Within r2SCAN meta-GGA, zincblende aluminum monophosphide (space group F-43m) (ε_[110] = +0.8%, uniaxial) is found to have an energy relative to the unstrained cell of 0.550 meV/atom and a uniaxial stress, positive in tension of 1.073 GPa.
Pb2BiPO6 (space group P4/mmm) was studied in MACE-MPA-0 (machine-learned potential), where its lowest optical phonon at the zone centre (negative if imaginary) equals -574.6 cm⁻¹.
cristobalite-type boron arsenate (-0.75% isotropic strain within the (110) plane) was studied in HSE06@PBE, where its calculated band gap equals 6.51 eV.
ZrTiVN3 (space group P3m1) (-3% biaxial strain in the (11-20) plane) was studied in GGA-PBEsol, where its strain normal to the (11-20) plane equals 2.538 %.
Within PET-MAD-S 1.6 (machine-learned potential), YAl2N3 (space group P-3m1) is found to have a bulk modulus of 208 GPa.
Within r2SCAN+D3(BJ), HfSnSSe3 (space group P3m1) (-2% isotropic strain within the (0001) plane) is found to have a hole mass (harmonic mean over directions) of 0.279 m_e, an energy relative to the unstrained cell of 9.919 meV/atom and a mean in-plane stress, positive in tension of -3.248 GPa.
Within HSE06@PBE, defect chalcopyrite zinc aluminum selenide (ε_[001] = -3%, uniaxial) is found to have a calculated smallest direct gap of 2.973 eV. As measured, unstrained ZnAl2Se4 (I-4) has a band gap of 3.68 eV (single crystal, 10 K, direct, from A exciton series limit, E||c, excitonic reflection spectra).
ordered AlP0.5As0.5 (space group P3m1) was studied in GGA-PBEsol, where its elastic constant C33 equals 158.9 GPa, its elastic constant C44 equals 33.21 GPa, its Poisson's ratio (Hill average) equals 0.280, its Vickers hardness (empirical estimate) equals 6.175 GPa, its longitudinal speed of sound in a polycrystal equals 6.605 km/s and its transverse speed of sound in a polycrystal equals 3.653 km/s.
Within PBE+D3(BJ), InB5N4P2 (space group Amm2) is found to have a calculated band gap of 0.00 eV.
SiSn (space group P63mc) was studied in GFN1-xTB (tight binding), where its transverse speed of sound in a polycrystal equals 2.275 km/s and its elastic Debye temperature equals 251.9 K.
LaAlNb2O8 (space group Cm) was studied in GGA-PBE, where its mean electron mass equals 1.49 m_e.
high-temperature hexagonal caesium copper trichloride (at a pressure of 2 GPa) was studied in GGA-PBE, where its density of states within about 0.2 eV of the Fermi level equals 0.725 states/eV per atom, its spin polarisation near the Fermi level equals -94.89 % and its largest spin moment on one atom equals 0.525 μB. Experiment gives CsCuCl3 (P6122) an ordered moment of 0.58 μB (for Cu, at 4.2 K, by neutron diffraction, on a single crystal).
ordered Ta0.5Nb0.5C (space group P3m1) was studied in PET-MAD-S 1.6 (machine-learned potential), where its volume equals 11.2 Å³/atom.
Within r2SCAN meta-GGA, Ba4Ti2PtO10 (space group Cmce) is found to have a volume of 15.0 Å³/atom. Experiment gives it a volume of 14.81 Å³/atom (diffraction).
Within GW (G₀W₀@PBE), Cd3SeTe2 (space group I-4m2) is found to have a calculated band gap of 1.14 eV.
Within MACE-MPA-0 (machine-learned potential), CoBC (space group P-6m2) is found to have an energy of formation of 0.27 eV/atom.